Calculated properties

| compound | space group | system | functional | remark | result | measured |
|---|---|---|---|---|---|---|
| Zr4Co7Ge6 | Im-3m | +1% uniaxial strain along [001] | DFT-PBE | - | density 8.201 g/cm³; mean distance to the nearest neighbour 2.517 Å; shortest distance from Zr to its first shell of neighbours 2.778 Å; longest distance from Zr to its first shell of neighbours 2.847 Å; mean transverse strain -0.273 % | - |
| PdNi2 | P63/mmc, No. 194 | - | PET-OMat-S (machine-learned potential) | - | elastic constant C11 198.6 GPa; elastic constant C12 260.5 GPa; elastic constant C13 74.80 GPa; elastic constant C33 356.0 GPa; elastic constant C44 11.93 GPa | - |
| cubic AlP | - | - | HSE06+D3(BJ) | - | calculated band gap 2.31 eV | band gap = 2.41 eV (zincblende, 300 K, indirect) |
| La2MgIn9 | P-3m1, No. 164 | -3% biaxial strain in the (0001) plane | PET-OMat-S (machine-learned potential) | - | volume 25.9 Å³ per atom | - |
| PdCo | R-3m, No. 166 | -2.25% biaxial strain in the (0001) plane | MACE-MPA-0 (machine-learned potential) | not the ground state | energy relative to the unstrained cell 17.80 meV/atom; mean in-plane stress, positive in tension -10.06 GPa | - |
| Ta2WCN2 | P3m1, No. 156 | - | optB88-vdW | doubtful: it includes the strain energy of another functional's geometry | formation energy -1.07 eV per atom | - |
| B2 RuSi | - | -3% uniaxial strain along [110], other dimensions held | DFT-PBE | - | mean distance to the nearest neighbour 2.492 Å; shortest distance from Si to its first shell of neighbours 2.492 Å; longest distance from Si to its first shell of neighbours 2.543 Å | - |
| Cd2AgIn | F-43m, No. 216 | - | PET-OMat-S (machine-learned potential) | without LO-TO splitting | highest zone-center phonon frequency 96 cm⁻¹ | - |
| Na2CdSe2O6 | R-3m, No. 166 | - | DFT-PBEsol | - | hole mass (harmonic mean over directions) 4.322 m_e | - |
| Sc3HfRu8 | R3m, No. 160 | - | DFT-r2SCAN | - | volume 16.1 Å³ per atom | - |
| ScBN2 | P3m1, No. 156 | at 4 GPa | DFT-PBEsol | without LO-TO splitting | highest zone-center phonon frequency 1071 cm⁻¹ | - |
| SnVS2Te2 | P-6m2 | - | DFT (LDA) | - | density of states within about 0.2 eV of the Fermi level 0.434 states/eV per atom; spin polarisation near the Fermi level -18.62 %; largest spin moment on one atom 0.720 μB | - |
| Ni4FePt3 | I4/mmm, No. 139 | - | DFT-PBE | doubtful | spin polarisation near the Fermi level -57.43 % | - |
| NaNbSe2 | P63/mmc, No. 194 | -2.4% biaxial strain in the (0001) plane | DFT (LDA) | - | mean electron effective mass 0.43 electron masses | - |
| ordered Ca0.5Ba0.5Hf0.5Zr0.5O3 | Pm, No. 6 | +2% uniaxial strain along [100] | DFT-r2SCAN | - | longest distance from O to its first shell of neighbours 2.262 Å; mean transverse strain -0.421 % | - |
| β-Si3N4 | - | - | DFT-r2SCAN | doubtful: it includes the strain energy of another functional's geometry | formation energy -1.28 eV per atom | formation enthalpy = -828 kJ/mol (powder, 298.15 K, fluorine combustion calorimetry) |
| 3C-SiC | F-43m, No. 216 | +2% biaxial strain in the (111) plane | DFT (LDA) | - | mean electronic relative permittivity 7.086; long-wavelength refractive index (mean over directions) 2.662; birefringence (extraordinary less ordinary index) -0.036 | unstrained SiC (3C, F-43m): electronic permittivity = 6.52 (index squared extrapolated to zero photon energy, refractive index extrapolation), refractive index = 2.639 (at 633 nm, 300 K, electro-optic coefficient measurement); unstrained SiC (phase not stated): size of the birefringence = 0.043 (visible) |
| Mn2SbPb | P-6m2, No. 187 | - | DFT-PBE | - | volume 21.4 Å³ per atom | - |
| KI | - | freestanding sheet | DFT-PBEsol | - | mean distance to the nearest neighbour 3.454 Å; height between the outermost atoms 3.632 Å; lattice constant a 4.879 Å; mean distance from the K site to its 5 nearest neighbours 3.458 Å | - |
| AlNO4 | P3221, No. 154 | - | SevenNet-l3i5 (machine-learned potential) | - | formation energy -1.00 eV per atom | - |
| HgGeSeTe | P4/mmm, No. 123 | - | PET-OMat-S (machine-learned potential) | - | formation energy -0.04 eV per atom | - |
| ordered PbZr0.5Ti0.5O3 | P4mm, No. 99 | - | SevenNet-l3i5 (machine-learned potential) | - | energy relative to the Amm2 structure -13.44 meV/atom | - |
| α-Sn | Fd-3m, No. 227 | - | PET-MAD-S 1.6 (machine-learned potential) | without LO-TO splitting | highest zone-center phonon frequency 179 cm⁻¹ | Sn (alpha-Sn, diamond structure, Fd-3m): highest zone-centre phonon = 197 cm⁻¹ (film, Raman spectroscopy) |
| TiTaCo6 | P4/mmm, No. 123 | - | SevenNet-0 (machine-learned potential) | - | lowest optical phonon at the zone centre (negative if imaginary) 107.3 cm⁻¹ | - |